We ran rev-vdW-DF2 on MoWO4 in Cm, monoclinic (at 2 GPa) and found that its average volume per atom is 11 A^3/atom.

When SiO2 in P6222 (+1.5% biaxial strain in the (0001) plane) is calculated with GGA-PBEsol, the ε_⊥ (normal to the (0001) plane) is -1.827 %.

When an isolated sheet of GeSe (both in-plane lattice constants changed by +3%) is calculated with GGA-PBE, the mean nearest-neighbour distance is 2.532 Å, the vertical distance between the top and bottom atoms is 2.523 Å, the d_min(Se–first shell) is 2.532 Å and the maximum first-shell bond length around selenium is 2.684 Å.

When AlCl3 in C2/m, monoclinic ((001) in-plane biaxial strain of +0.75%) is calculated with PBE+D3(BJ), the softest optical mode frequency at q = 0 (negative if unstable) is 111.2 1/cm, the average high-frequency dielectric constant is 3.084 and the long-wavelength index of refraction (isotropic average) is 1.756. When unstrained AlCl3 (C2/m) is measured, the refractive index is 1.56 (at 589 nm).

When AlGaAs2 in P-4m2, tetragonal ((001) in-plane biaxial strain of -3%) is calculated with r2SCAN+D3(BJ), the average volume per atom is 22 A^3/atom.

When VTa2MoO8 in Cm, monoclinic ((001) plane strained biaxially by +1%, remaining dimensions unchanged) is calculated with r²SCAN, the density of states N(E) averaged over approximately E_F ± 0.4 eV is 0.199 states/eV per atom, the spin polarization P close to the Fermi level is -2.54 % and the maximum spin magnetic moment on a single atom is 1.665 μ_B.

When Pb3Mg2Se5 in I4/mmm, tetragonal (uniaxial strain ε = -0.8% along [100]) is calculated with GGA-PBE, the average electron effective mass is 0.21 m0.

When PbCl2 in Fm-3m, cubic (uniaxial strain ε = -1.5% along [110]) is calculated with HSE, the calculated bandgap energy is 4.3 eV. In the lab, unstrained PbCl2 (orthorhombic, Pnma) shows a band gap of 4.86 eV (5 K, from n=1 and n=2 excitons, assumed hydrogenic, exciton series).

We ran GLLB-SC on wurtzite GaN in P63mc (+1% biaxial strain in the (0001) plane) and found that its calculated smallest direct gap is 2.759 eV. Experimentally, unstrained GaN (P63mc) has a band gap of 3.45 eV (298 K, direct).

We ran GGA-PBEsol on an isolated sheet of Al2SeS and found that its calculated smallest direct gap is 2.040 eV.

When Al2In2N3P in Pmm2, orthorhombic ((001) in-plane biaxial strain of +2.25%) is calculated with LDA, the density of states N(E) averaged over approximately E_F ± 0.2 eV is 0.065 states/eV per atom.

When Mo6BC3 in Amm2, orthorhombic is calculated with r²SCAN, the ΔH_f is 0.1 eV per atom.

We ran optB88-vdW on CuZn2 in Fd-3m, cubic and found that its density of states N(E) averaged over approximately E_F ± 0.2 eV is 0.220 states/eV per atom.

When InBAl2N4 in P-42m, tetragonal is calculated with SevenNet-0 (machine-learned potential), the average volume per atom is 11 A^3/atom.

When Al2Se3 in R3, rhombohedral ((0001) in-plane biaxial strain of +2.25%) is calculated with GLLB-SC, the m_h* (harmonic average over directions) is 1.609 m0.

We ran PBE+D3(BJ) on Cd2AsI in P3m1, trigonal (under +1.5% shear between [0001] and [1-100]) and found that its softest optical mode frequency at q = 0 (negative if unstable) is 26.85 1/cm.

We ran PET-OMAD-S+D3(BJ) (machine-learned potential) on GaB5N6 in P-62m, hexagonal and found that its average volume per atom is 9 A^3/atom.

We ran PBE+D3(BJ) on ZrW2S6 in P3m1, trigonal ((0001) in-plane biaxial strain of -1.5%) (remark: doubtful) and found that its density of states N(E) averaged over approximately E_F ± 0.2 eV is 0.132 states/eV per atom.

When AlCu in Pmmn (+2.4% biaxial strain in the (010) plane) is calculated with r²SCAN, the average volume per atom is 13 A^3/atom. As measured, unstrained AlCu (C2/m) has a volume of 14.03 Å³/atom (diffraction).

We ran PBEsol+D3(BJ) on GaInN2 in P3m1, trigonal (P3m1-ordered, unlike-pair fraction 38%) (remark: doubtful: it includes the strain energy of another functional's geometry) and found that its ΔH_f is -0.5 eV per atom.

When Zr3Al3C5 in P63/mmc (-1% biaxial strain in the (0001) plane) is calculated with r²SCAN, the density of states N(E) averaged over approximately E_F ± 0.4 eV is 0.084 states/eV per atom, the E(ε) − E(0) is 3.880 meV/atom and the half-trace of the in-plane stress tensor (compression negative) is -5.207 GPa.

We ran r²SCAN on pyrite-type HAlO2 (uniaxial strain ε = +1.6% along [001]) and found that its m_h* (harmonic average over directions) is 1.130 m0, its E(ε) − E(0) is 2.194 meV/atom and its σ_uniaxial (tensile > 0) is 6.420 GPa.

We ran GGA-PBEsol on Sn2CuPt in P-3m1, trigonal and found that its lattice constant a is 4.128 Å, its cell length c is 5.210 Å, its mass per unit volume is 10.71 g/cm³, its mean nearest-neighbour distance is 2.658 Å, its d_min(Cu–first shell) is 2.605 Å and its maximum first-shell bond length around copper is 2.711 Å.

We ran r²SCAN on Sc3BN4 in Pm, monoclinic (at 9 GPa) and found that its calculated smallest direct gap is 1.271 eV.